Simulation summary

When P substituting for Se in SrSe2 [C2/c] (1 in 16) is calculated with DD-RSH-CAM, the theoretical widest band gap in the vicinity of the Fermi level is 1.311 eV, the theoretical HOMO-LUMO energy gap ΔE_HL is 1.311 eV, the total spin moment per cell is 1 μB and the maximum spin magnetic moment on a single atom is 0.317 μB.
We ran DD-r2SCANH on Ca4Al6O13 [I-43m] and found that its theoretical widest band gap in the vicinity of the Fermi level is 7.663 eV and its theoretical HOMO-LUMO energy gap ΔE_HL is 7.663 eV.
When Ba_Rb (site 2 of 2) in Rb4KH5 [R-3m, no. 166] (1-in-12 replacement) is calculated with r2SCAN50, the theoretical widest band gap in the vicinity of the Fermi level is 4.587 eV and the theoretical HOMO-LUMO energy gap ΔE_HL is 0.000 eV.
When Br_S (site 1 of 4) in ZrTeS4 [Pmn21, no. 31] (1-in-16 replacement) is calculated with rev-vdW-DF2, the theoretical widest band gap in the vicinity of the Fermi level is 1.034 eV and the theoretical HOMO-LUMO energy gap ΔE_HL is 0.000 eV.
We ran r²SCAN on neutral V_In (site 1 of 2) in In4Al3Sb7 [Imm2, no. 44] (periodic cell with 28 atoms) and found that its theoretical widest band gap in the vicinity of the Fermi level is 0.487 eV and its theoretical HOMO-LUMO energy gap ΔE_HL is 0.000 eV.
When CdHgTe2 [Pm, no. 6] is calculated with HSE, the theoretical widest band gap in the vicinity of the Fermi level is 0.587 eV and the theoretical HOMO-LUMO energy gap ΔE_HL is 0.587 eV.
When Sb substituting for Te in TeSe2 [C2] (1 in 8) is calculated with HSE06+D3(BJ), the theoretical widest band gap in the vicinity of the Fermi level is 0.339 eV and the theoretical HOMO-LUMO energy gap ΔE_HL is 0.000 eV.
When Ga_W in strontium tungstate [C2/c, no. 15] (1-in-4 replacement) is calculated with HSE, the theoretical widest band gap in the vicinity of the Fermi level is 3.263 eV, the theoretical HOMO-LUMO energy gap ΔE_HL is 0.438 eV, the total spin moment per cell is 3 μB and the maximum spin magnetic moment on a single atom is 0.681 μB.
When F substituting for Cl in a sheet of ZrSe2Cl2 (8.33% F) is calculated with WC, the theoretical widest band gap in the vicinity of the Fermi level is 1.486 eV and the theoretical HOMO-LUMO energy gap ΔE_HL is 1.486 eV.
We ran HSE on KNa2Au3As2 [R-3m] and found that its theoretical widest band gap in the vicinity of the Fermi level is 0.704 eV and its theoretical HOMO-LUMO energy gap ΔE_HL is 0.704 eV.
We ran HSE on Ba substituting for Ca in CaMgSc4O8 [R3m] (1 in 4) and found that its theoretical widest band gap in the vicinity of the Fermi level is 5.207 eV and its theoretical HOMO-LUMO energy gap ΔE_HL is 5.207 eV.
When Pb substituting for Sr in α-SrCN2 [Pnma] (1 in 8) is calculated with HSE, the theoretical widest band gap in the vicinity of the Fermi level is 4.114 eV and the theoretical HOMO-LUMO energy gap ΔE_HL is 4.114 eV.
We ran HSE on Ga_C in CN [Pnnm, no. 58] (1-in-32 replacement) and found that its theoretical widest band gap in the vicinity of the Fermi level is 3.260 eV, its theoretical HOMO-LUMO energy gap ΔE_HL is 1.081 eV, its total spin moment per cell is 1 μB and its maximum spin magnetic moment on a single atom is 0.178 μB.
We ran HSE on KGdS2 [R-3m, no. 166] and found that its theoretical widest band gap in the vicinity of the Fermi level is 2.907 eV, its theoretical HOMO-LUMO energy gap ΔE_HL is 2.907 eV and its maximum spin magnetic moment on a single atom is 7.014 μB. As measured, KGdS2 (R-3m) has a band gap of 3.76 eV (doped, band edge in photoluminescence excitation).
When Ti_Ge in germanium diselenide [I-42d, no. 122] (1-in-16 replacement) is calculated with r2SCANh, the theoretical widest band gap in the vicinity of the Fermi level is 1.952 eV and the theoretical HOMO-LUMO energy gap ΔE_HL is 1.952 eV. When undoped GeSe2 (amorphous) is measured, the optical gap is 2.25 eV.
We ran DD-r2SCANH on AgS2 [Cc, no. 9] and found that its theoretical widest band gap in the vicinity of the Fermi level is 2.830 eV and its theoretical HOMO-LUMO energy gap ΔE_HL is 2.830 eV.